Computed values

At the HSE03+SOC level, a (10-10) slab of hexagonal S<sub>2</sub>TeZn<sub>3</sub> (No. 186) (3.4-Å-thick slab) shows a theoretical band gap of 1.8 eV.

At the HSE level, Cl at the Se position (Cl<sub>Se</sub>) (next to 2 Cd and 2 Hg) in monoclinic Cd<sub>2</sub>HgSe<sub>2</sub>Te (No. 8) (1 out of 12) shows a substitution energy of 0.3 eV.

According to r²SCAN, Ti4Nb2Ni9 (Cm) has a mean Ti–neighbor distance (12 nearest neighbors) of 2.645 Å and a mean Nb–neighbor distance (12 nearest neighbors) of 2.656 Å.

At the GGA-PBEsol level, orthorhombic BrCl<sub>3</sub>Cs<sub>2</sub>Mg (No. 71) shows an ε<sub>s</sub> of 8.

According to GGA-PBEsol, a neutral Mn-on-Sb antisite (Mn<sub>Sb</sub>) in monoclinic Hf<sub>5</sub>MnSb<sub>2</sub> (No. 15) (cell size N<sub>atoms</sub> = 32) has an avg. 1NN radial relaxation around the defect (+ outward, − inward) of -0.156 Å and a max. displacement of host atoms of 0.359 Å.

At the HSE level, a neutral Sc-site vacancy (V<sub>Sc</sub>) (15-fold site) in trigonal As<sub>3</sub>Sc<sub>10</sub>Se<sub>3</sub> (No. 157) (cell size N<sub>atoms</sub> = 48) shows a D(E) averaged from about 0.4 eV below to about 0.4 eV above E<sub>F</sub> of 0.543 states/eV per atom.

At the r2SCAN+SOC level, a (1 1 0) slab of cubic H<sub>6</sub>RuSr<sub>2</sub> (No. 225) (10.6-Å-thick slab) shows a CBM depth below vacuum of 1.7 eV.

At the GGA-PBEsol level, a neutral Pd-on-Mn antisite in MnPd2Ga (I4/mmm) (32-atom cell, from the pure elements) shows a ΔE<sub>f</sub> of -0.3 eV.

At the HSE level, a (11-20) slab of rhombohedral In<sub>2</sub>O<sub>3</sub> (No. 148) (5.5-Å-thick slab) shows a theoretical minimum direct energy gap of 2.567 eV. Measurements on bulk In2O3 (cubic bixbyite, Ia-3) find a band gap of 2.7 eV (single crystal, photoemission).

According to GGA-PBEsol, a (10-11) slab of trigonal Ca<sub>3</sub>N<sub>2</sub> (No. 164) (17.8-Å-thick slab) has a theoretical minimum direct energy gap of 1.141 eV. Experimentally, bulk Ca3N2 (α, anti-bixbyite, Ia-3) has a band gap of 1.55 eV.

At the r²SCAN level, a neutral vanadium-site vacancy (v<sub>V</sub>) (site 2 of 3) in orthorhombic Cr<sub>3</sub>Mn<sub>2</sub>V<sub>3</sub> (No. 47) (cell size N<sub>atoms</sub> = 32) shows an avg. 1NN radial relaxation around the defect (+ outward, − inward) of -0.030 Å and a max. displacement of host atoms of 0.051 Å.

At the r2SCAN+SOC level, orthorhombic C<sub>3</sub>Si<sub>2</sub>Ta (No. 36) shows a D(E) averaged from about 0.4 eV below to about 0.4 eV above E<sub>F</sub> of 0.235 states/eV per atom.